According to GW (G₀W₀@PBE), PbTiO3 (#99) (+3.6% (001) biaxial strain, out-of-plane dimension fixed) has a computed direct band gap of 3.360 eV. According to LDA, ZrSi2N4 (#6) (uniaxially strained by -3.6% along [010]) has a computed direct band gap of 1.795 eV. According to PBEsol+U, Hf2TiGeO8 (#3) has a computed direct band gap of 3.346 eV. According to GW (G₀W₀@LDA), tetragonal BaTiO3 (P4mm) (-0.5% uniaxial strain along [001]) has a computed direct band gap of 3.903 eV. Measurements on unstrained BaTiO3 (tetragonal, P4mm) find a smallest direct gap of 3.13 eV (single crystal, 298 K, from k^2 extrapolation, optical absorption edge). At the HSE06@PBE level, SnGe3TeSe3 (#6) (+2.4% (001) biaxial strain, out-of-plane dimension fixed) shows a computed direct band gap of 1.235 eV. At the HSE06@PBE level, AlH3 (R-3c) (+2% uniaxial strain along [0001], other dimensions held) shows a computed direct band gap of 3.111 eV. In the lab, unstrained AlH3 (R-3c) shows an optical gap of 3.72 eV (powder, UV-vis diffuse reflectance absorption edge). At the GW (G₀W₀@PBE) level, Mg3PAs (#25) (ε_biax = +1.5% in the (010) plane) shows a computed direct band gap of 1.996 eV. At the PBEsol level, ZrHfO4 (P-4m2) shows a computed direct band gap of 4.397 eV. At the HSE06@PBE level, Ge4SSe2Te (#6) (ε_biax = +1% in the (001) plane) shows a computed direct band gap of 1.248 eV. At the HSE06 level, Pb5SSe2Te2 (R3m) (+1.2% biaxial strain in the (0001) plane) shows a computed direct band gap of 0.862 eV. At the PBEsol level, hexagonal LaCl3 (ε_biax = -1.6% in the (0001) plane) shows a computed direct band gap of 4.094 eV. When unstrained LaCl3 (P63/m) is measured, the band gap is 7.0 eV. At the revPBE+D3(BJ) level, GaP (#166) (ε_biax = +1% in the (11-20) plane) shows a computed direct band gap of 1.286 eV. In experiments on unstrained GaP (zincblende, F-43m), the smallest direct gap is 2.78 eV (300 K, at zone centre). According to HSEsol, TiGeO4 (P21/c) (-3% uniaxial strain along [100]) has a computed direct band gap of 3.217 eV. At the TPSS level, anatase HfO2 (I41/amd) (+1.2% shear strain between [110] and [001]) shows a computed direct band gap of 4.853 eV. In the lab, unstrained HfO2 (monoclinic, P21/c) shows a smallest direct gap of 5.61 eV (powder, 300 K, diffuse reflectance). According to PBEsol+D3(BJ), ordered Mg0.5Zn0.5Se (#160) (P = 1.5 GPa) has a computed direct band gap of 1.774 eV. At the LDA level, a two-dimensional (2D) nanosheet of ordered Bi2S1.5Te1.5 (+3% in-plane uniaxial strain perpendicular to the shortest lattice vector, other dimensions fixed) shows a computed direct band gap of 1.104 eV. According to HSE06@PBE, NaAgO (#139) (uniaxially strained by -1% along [001]) has a computed direct band gap of 2.515 eV. At the GW (G₀W₀@PBE) level, cubic LaAlO3 (Pm-3m) (+2.4% biaxial strain in the (111) plane, other dimensions held) shows a computed direct band gap of 4.771 eV. In experiments on unstrained LaAlO3 (perovskite, R-3c), the band gap is 5.6 eV. At the HSE06 level, CuBiBr2I2 (P2/m) shows a computed direct band gap of 0.755 eV. According to RPBE, AgVO3 (#15) has a computed direct band gap of 2.054 eV. At the PBE level, SiGe (Pmm2) (+1.5% biaxial strain in the (001) plane) shows a computed direct band gap of 0.598 eV. At the PBE level, 6H-SiC (#186) shows a computed direct band gap of 3.121 eV. In experiments on SiC (3C, F-43m), the smallest direct gap is 6.0 eV (298 K). At the WC level, Cs2Au2Br5Cl (#42) (ε_biax = +3% in the (001) plane) shows a computed direct band gap of 0.978 eV. According to PBE, YSc2Al2N5 (#160) has a computed direct band gap of 1.318 eV. At the PBEsol0 level, ordered Sn0.5Ge0.25Si0.25 (#160) shows a computed direct band gap of 1.046 eV. At the HSE06@PBE level, Al3PN2 (#36) shows a computed direct band gap of 3.501 eV. According to PBE0, ScGa4Al3N8 (#6) has a computed direct band gap of 4.714 eV. According to AM05, Ga3As2Sb (I-4m2) (remark: doubtful: the gap is so narrow that the bands may be crossed or inverted) has a computed direct band gap of 0.033 eV. At the PBE level, Ba3TiO5 (#140) shows a computed direct band gap of 2.860 eV. According to r2SCAN0, In4Al2As5Sb (Cm) has a computed direct band gap of 1.331 eV. According to HSE03, Mg5Sn2O7 (#12) (lattice fixed to that of Mg5Zn2O7) has a computed direct band gap of 0.918 eV. At the GW (G₀W₀@PBE) level, MgPbSSe (#160) shows a computed direct band gap of 1.702 eV.